Simulation summary

Q: What does PBEsol+SOC give for tetragonal Fe9PdPt2 (space group #123)?
A: The density of states within about 0.4 eV of the Fermi level is 1.204 states/eV per atom, the largest spin moment on one atom is 2.663 μB and the largest orbital moment on one atom, in size is 0.085 μB.

Q: What does bond-order (force field) give for CdZnTe2 (space group Pna21) (-1.2% uniaxial strain along [001])?
A: The volume is 30.4 Å³/atom.

Q: What does PET-OMat-S (machine-learned potential) give for Cl6Cs2NaSc double perovskite (in the Cs2NaTbCl6 lattice)?
A: The bulk modulus is 12 GPa.

Q: What does SevenNet-0 (machine-learned potential) give for trigonal Mo4NiRu (space group #156)?
A: The energy of formation is 0.02 eV/atom.

Q: What does r²SCAN give for cubic double perovskite CrO6Sr2Ta (ferromagnetic (111) sheets with alternating magnetization)?
A: The largest spin moment on one atom is 2.755 μB and the energy relative to the ferromagnetic start is -24.53 meV per Cr atom.

Task: estimate the r²SCAN result for Cd4OTe3 (space group P3m1).
Answer: calculated band gap 0.00 eV

Q: What does r²SCAN+D3(BJ) give for monoclinic AlCl6Sb (space group #12)?
A: The volume is 29.3 Å³/atom.

Q: What does DFT-LDA give for Ga4TeSe3 (space group P63mc) (+1.5% uniaxial strain along [1-100])?
A: The energy relative to the unstrained cell is 1.434 meV/atom and the uniaxial stress, positive in tension is 1.213 GPa.

Task: estimate the GGA-PBEsol result for tetragonal BaGe2PdRu (space group #119) (in the CaPdRuGe2 lattice).
Answer: density of states within about 0.2 eV of the Fermi level 0.496 states/eV per atom

Q: What does r²SCAN give for trigonal Bi2O6U (space group #164) ((0001) biaxial strain, ε = +1%)?
A: The static permittivity is 47.3.

Task: estimate the r²SCAN+D3(BJ) result for trigonal Mo3S7SnTe (space group #156) (under +1.5% shear between [1-100] and [0001]).
Answer: energy relative to the unstrained cell 0.063 meV/atom and shear stress 0.102 GPa

Task: estimate the HSE result for cubic NNa9Te3 (space group #221) (remark: doubtful).
Answer: hole mass (harmonic mean over directions) 1.496 m_e

Task: estimate the HSE03 result for monoclinic Ag2CdS3SiTe (space group #8) ((001) biaxial strain, ε = +2.4%).
Answer: calculated band gap 1.25 eV

Task: estimate the PBEsol+SOC result for tetragonal Co3RhSc4 (space group #123).
Answer: density of states within about 0.2 eV of the Fermi level 0.489 states/eV per atom

Q: What does r²SCAN+D3(BJ) give for monoclinic C18H8N4O2 (space group #12)?
A: The lattice constant a is 10.34 Å, the lattice constant b is 15.96 Å, the lattice constant c is 3.719 Å, the density is 1.694 g/cm³, the mean distance to the nearest neighbour is 1.201 Å and the β of the conventional cell is 94.09 °.
Experimentally, it has a = 10.591, b = 16.035, c = 3.802 Å (296 K, X-ray diffraction, on the paper's own axes).

Q: What does DFT-LDA give for tetragonal Co2Ga2Yb (space group #139) ((001) biaxial strain, ε = -3%)?
A: The volume is 14.8 Å³/atom.